| formula | space group | system | functional | remark | result | experiment |
|---|---|---|---|---|---|---|
| HgInTeI | P3m1 | - | HSE06+D3 | - | lattice parameter a 4.337 Å; lattice parameter c 9.175 Å; crystal density 6.331 g/cm^3; ⟨dNN⟩ 2.797 Å; d_min(In–first shell) 2.670 Å; distance from indium to the furthest atom in its first coordination sphere 2.837 Å | - |
| Ti₃MoPd₂ | P3̄m1 | at a pressure of 16 GPa | r²SCAN | - | lattice parameter a 4.342 Å; lattice parameter c 10.57 Å; crystal density 8.703 g/cm^3; ⟨dNN⟩ 2.605 Å; d_min(Pd–first shell) 2.600 Å; distance from palladium to the furthest atom in its first coordination sphere 2.686 Å | - |
| LaRu4Sb12 | Im-3 | - | r²SCAN | - | lattice parameter a 9.335 Å; crystal density 8.182 g/cm^3; ⟨dNN⟩ 2.679 Å; d_min(La–first shell) 3.511 Å; distance from lanthanum to the furthest atom in its first coordination sphere 3.511 Å | a = 9.278 Å (filled skutterudite, high-pressure synthesis) |
| Au2InBi2 | P63/mmc | at 2 GPa | r²SCAN | - | lattice parameter a 4.705 Å; lattice parameter c 13.38 Å; crystal density 12.00 g/cm^3; ⟨dNN⟩ 2.847 Å; d_min(In–first shell) 3.038 Å; distance from indium to the furthest atom in its first coordination sphere 3.038 Å | - |
| C6H8N2O2 | P21/c | - | r2SCAN+D3(BJ) | - | lattice parameter a 3.961 Å; lattice constant b 8.890 Å; lattice parameter c 8.812 Å; crystal density 1.532 g/cm^3; ⟨dNN⟩ 1.163 Å; interaxial angle β in the conventional cell 101.8 deg | a = 3.997, b = 8.918, c = 8.925 Å (single crystal, 173 K, single-crystal X-ray diffraction, on the paper's own axes) |
| Hf2Te | C2/m | - | r²SCAN | - | lattice parameter a 15.24 Å; lattice constant b 3.752 Å; lattice parameter c 10.10 Å; crystal density 11.15 g/cm^3; ⟨dNN⟩ 2.931 Å; interaxial angle β in the conventional cell 90.53 deg | - |
| MgS₂ | R3̄m | - | r²SCAN | - | lattice parameter a 3.934 Å; lattice parameter c 13.69 Å; crystal density 2.401 g/cm^3; ⟨dNN⟩ 2.250 Å | - |
| V₂MnSn₅Si | C2 | (001) in-plane biaxial strain of +1.2% | r²SCAN | - | lattice parameter a 5.448 Å; lattice constant b 9.224 Å; lattice parameter c 7.109 Å; crystal density 7.237 g/cm^3; ⟨dNN⟩ 2.687 Å; d_min(Mn–first shell) 2.507 Å | - |
| MgBeZn₄S₆ | Cm | ε_[100] = -1%, uniaxial | HSE | - | lattice parameter a 6.500 Å; lattice constant b 11.42 Å; lattice parameter c 6.221 Å; crystal density 3.505 g/cm^3; ⟨dNN⟩ 2.251 Å; d_min(S–first shell) 2.120 Å | - |
| MgCdHg₂Se₄ | P3m1 | - | HSE | - | lattice parameter a 4.334 Å; lattice parameter c 28.16 Å; crystal density 6.190 g/cm^3; ⟨dNN⟩ 2.638 Å | - |
| C₂₆H₁₂Br₄GaS₁₄ | P2₁/m | (001) in-plane biaxial strain of -1.6% | r2SCAN+D3(BJ) | - | lattice parameter a 6.891 Å; lattice constant b 34.78 Å; lattice parameter c 7.652 Å; crystal density 2.171 g/cm^3; ⟨dNN⟩ 1.424 Å; d_min(Br–first shell) 2.330 Å | C26H12Br4GaS14 (P21/m): a = 7.073, b = 35.602, c = 7.661 Å (single crystal, 298.1 K, single-crystal X-ray diffraction, on the paper's own axes) |
| MgVO₃ | Cmcm | - | r²SCAN | - | lattice parameter a 5.247 Å; lattice constant b 10.11 Å; lattice parameter c 5.225 Å; crystal density 2.953 g/cm^3; ⟨dNN⟩ 1.827 Å | - |
| SnZn₄Se₅ | I4/mmm | - | r²SCAN | - | lattice parameter a 3.894 Å; lattice parameter c 27.04 Å; crystal density 6.280 g/cm^3; ⟨dNN⟩ 2.619 Å; d_min(Sn–first shell) 2.753 Å; distance from tin to the furthest atom in its first coordination sphere 2.849 Å | - |
| AuSbSe | C2/m | at 6 GPa | r²SCAN | - | lattice parameter a 11.61 Å; lattice constant b 3.687 Å; lattice parameter c 6.797 Å; crystal density 9.501 g/cm^3; ⟨dNN⟩ 2.575 Å; d_min(Sb–first shell) 2.633 Å | - |
| ZrCoNiZn | F222 | (110) in-plane biaxial strain of +3% | r²SCAN | - | lattice parameter a 5.935 Å; lattice constant b 5.625 Å; lattice parameter c 6.759 Å; crystal density 8.073 g/cm^3; ⟨dNN⟩ 2.652 Å; d_min(Co–first shell) 2.652 Å | - |
| SrCaPdNiAs₄ | P1 | ε_[100] = +0.5%, uniaxial | r²SCAN | - | lattice parameter a 6.325 Å; lattice constant b 6.281 Å; lattice parameter c 8.547 Å; crystal density 5.998 g/cm^3; ⟨dNN⟩ 2.611 Å; d_min(Ca–first shell) 3.122 Å | - |
| ZrTa2Fe3 | P4/mmm | no spin | r²SCAN | - | lattice parameter a 3.002 Å; lattice parameter c 9.767 Å; crystal density 11.71 g/cm^3; ⟨dNN⟩ 2.599 Å | - |
| SOCl2 | P21/c | at 1 GPa | HSE06+D3 | - | lattice parameter a 8.690 Å; lattice constant b 5.731 Å; lattice parameter c 7.474 Å; crystal density 2.156 g/cm^3; ⟨dNN⟩ 1.743 Å; d_min(O–first shell) 1.430 Å | - |
| Ba₄CuAgO₈ | Cmmm | - | r²SCAN | - | lattice parameter a 5.767 Å; lattice constant b 13.01 Å; lattice parameter c 5.770 Å; crystal density 6.508 g/cm^3; ⟨dNN⟩ 2.182 Å | - |
| Rb₂PbCd₂Se₄ | C2/m | at a pressure of 4 GPa | r²SCAN | - | lattice parameter a 15.96 Å; lattice constant b 4.277 Å; lattice parameter c 7.865 Å; crystal density 6.028 g/cm^3; ⟨dNN⟩ 2.816 Å; d_min(Cd–first shell) 2.557 Å | - |
| Y₂C₃N₆ | C2/m | - | HSE | - | lattice parameter a 14.28 Å; lattice constant b 3.786 Å; lattice parameter c 5.206 Å; crystal density 3.534 g/cm^3; ⟨dNN⟩ 1.421 Å; interaxial angle β in the conventional cell 96.02 deg | - |
| Ba₃RuO₆ | C2/m | - | r²SCAN | - | lattice parameter a 10.42 Å; lattice constant b 6.055 Å; lattice parameter c 6.323 Å; crystal density 6.066 g/cm^3; ⟨dNN⟩ 2.136 Å; interaxial angle β in the conventional cell 123.3 deg | - |
| silicon tetrafluoride | I4̄3m | - | HSE06+D3 | doubtful: two programs disagree under rVV10 | lattice parameter a 5.424 Å | a = 5.41 Å (128 K) |
| W₃MoO₁₂ | Pmm2 | (010) in-plane biaxial strain of -0.5% | r²SCAN | - | lattice parameter a 5.284 Å; lattice constant b 10.67 Å; lattice parameter c 3.959 Å; crystal density 6.245 g/cm^3; ⟨dNN⟩ 1.820 Å; d_min(Mo–first shell) 1.709 Å | - |
| Pb₃Ti₂O₅F₄ | I4/mmm | at a pressure of 16 GPa | r²SCAN | - | lattice parameter a 3.824 Å; lattice parameter c 22.22 Å; crystal density 8.926 g/cm^3; ⟨dNN⟩ 2.112 Å; d_min(O–first shell) 1.896 Å; distance from oxygen to the furthest atom in its first coordination sphere 1.913 Å | - |
| PbSbSe₂I | C2/m | at a pressure of 4.5 GPa | HSE | - | lattice parameter a 13.94 Å; lattice constant b 4.056 Å; lattice parameter c 10.37 Å; crystal density 6.955 g/cm^3; ⟨dNN⟩ 2.813 Å; d_min(I–first shell) 3.118 Å | - |
| YNaSn₂S₄ | P2/m | - | HSE | - | lattice parameter a 6.950 Å; lattice constant b 4.039 Å; lattice parameter c 7.082 Å; crystal density 4.202 g/cm^3; ⟨dNN⟩ 2.803 Å; interaxial angle β in the conventional cell 108.3 deg | - |
| Mn₆Bi₂P | P6̄2m | moments aligned ferromagnetically | GGA-PBEsol | - | lattice parameter a 6.816 Å; lattice parameter c 3.374 Å; crystal density 9.524 g/cm^3; ⟨dNN⟩ 2.411 Å | - |
| SrCaPb₂Te₄ | P2/m | - | HSE | - | lattice parameter a 8.006 Å; lattice constant b 4.621 Å; lattice parameter c 8.040 Å; crystal density 6.227 g/cm^3; ⟨dNN⟩ 3.257 Å | - |
| Cd₃HgS₄ | Pmm2 | - | HSE | - | lattice parameter a 4.177 Å; lattice constant b 8.349 Å; lattice parameter c 5.896 Å; crystal density 5.379 g/cm^3; ⟨dNN⟩ 2.553 Å | - |
| Hf₅TaSiC₃ | P3m1 | - | r²SCAN | - | lattice parameter a 3.223 Å; lattice parameter c 17.69 Å; crystal density 11.87 g/cm^3; ⟨dNN⟩ 2.334 Å | - |
| Sc₃In₂Ga₂N₇ | R3m | - | HSE | - | lattice parameter a 3.175 Å; lattice parameter c 53.48 Å; crystal density 6.422 g/cm^3; ⟨dNN⟩ 2.215 Å | - |